DFT results

At the PBEsol level, Hf6ZrTiP2 (space group P4/mmm) shows a volume of 21.8 Å^3/atom. According to PBEsol, SrMg<sub>2</sub>Sb<sub>2</sub>O<sub>8</sub> (space group P-3, trigonal) has a volume of 17.3 Å^3/atom. At the PET-OMat-S (machine-learned potential) level, SnHgS<sub>2</sub> (space group P-3m1, trigonal) (remark: doubtful: it relaxed to a cell whose proportions differ from the given one's by over 8%) shows a volume of 29.2 Å^3/atom. At the MACE-MPA-0 (machine-learned potential) level, W3Mo4 (space group Fmm2) (-1.6% uniaxial strain along [001]) shows a volume of 15.7 Å^3/atom. According to r2SCAN, Hf<sub>4</sub>InC<sub>2</sub>As (space group P-6m2, hexagonal) has a volume of 16.7 Å^3/atom. According to HSE06, Sr2Ca2As2Se (space group I4/mmm) (at 1 GPa) has a volume of 31.4 Å^3/atom. According to MACE-MPA-0 (machine-learned potential), Zr<sub>4</sub>AsSe<sub>5</sub> (space group C2/m, monoclinic) (+1.2% biaxial strain in the (001) plane) has a volume of 24.4 Å^3/atom. According to r2SCAN, Ti5Si (space group Cmmm) has a volume of 16.1 Å^3/atom. According to r2SCAN, Hf2WAl2Ga (space group C2/m) has a volume of 17.2 Å^3/atom. According to r2SCAN+D3(BJ), C<sub>4</sub>H<sub>6</sub>N<sub>4</sub>O<sub>3</sub>Se<sub>2</sub> (space group P-1, triclinic) (-1.6% biaxial strain in the (100) plane) has a volume of 10.9 Å^3/atom. At the BLYP level, OsP<sub>4</sub> (space group C222<sub>1</sub>, orthorhombic) shows a volume of 17.0 Å^3/atom. At the PBEsol+D3(BJ) level, inverse perovskite LiBaH<sub>3</sub> shows a volume of 11.7 Å^3/atom. At the rVV10 level, C<sub>4</sub>H<sub>8</sub>N<sub>3</sub>O<sub>4</sub>P (space group P1, triclinic) (at 3 GPa) shows a volume of 8.4 Å^3/atom. Measurements on C4H8N3O4P (P1) at ambient pressure find a volume of 9.61 Å³/atom (293 K, diffraction). At the SevenNet-0 (machine-learned potential) level, Ba<sub>2</sub>PbTeO<sub>6</sub> (space group C2/m, monoclinic) shows a volume of 16.8 Å^3/atom. According to SCAN, Sc3PbO (space group Pm-3m) has a volume of 17.8 Å^3/atom. According to PBEsol, Ru<sub>3</sub>Co<sub>4</sub>Sn<sub>2</sub> (space group P-3m1, trigonal) (remark: not the ground state) has a volume of 13.5 Å^3/atom. At the r2SCAN+D3(BJ) level, NbS<sub>2</sub> (space group R-3m, rhombohedral) (-2% uniaxial strain along [11-20]) shows a volume of 19.6 Å^3/atom. At the r2SCAN level, LiBaCa<sub>3</sub>B<sub>3</sub>N<sub>6</sub> (space group R-3m, rhombohedral) shows a volume of 13.6 Å^3/atom. According to GFN1-xTB (tight binding), GaAl<sub>5</sub>SbAs<sub>5</sub> (space group Pmm2, orthorhombic) has a volume of 22.7 Å^3/atom. At the AM05 level, In<sub>2</sub>Al<sub>4</sub>As<sub>5</sub>Bi (space group P3m1, trigonal) (-1.5% biaxial strain in the (0001) plane) shows a volume of 25.6 Å^3/atom. At the PBEsol level, Hf<sub>2</sub>CoCu<sub>3</sub>Al<sub>2</sub> (space group P3m1, trigonal) (-0.8% uniaxial strain along [11-20]) shows a volume of 14.5 Å^3/atom. At the rVV10 level, C16H4Cl4N4 (space group P-1) shows a volume of 12.4 Å^3/atom. In experiments on C16H4Cl4N4 (P-1), the volume is 12.89 Å³/atom (296 K, diffraction). According to MACE-MPA-0+D3(BJ) (machine-learned potential), Sr<sub>3</sub>TiPbO<sub>7</sub> (space group I4mm, tetragonal) has a volume of 14.5 Å^3/atom. According to PBEsol, CuSnCl3 (space group Pm) has a volume of 26.6 Å^3/atom.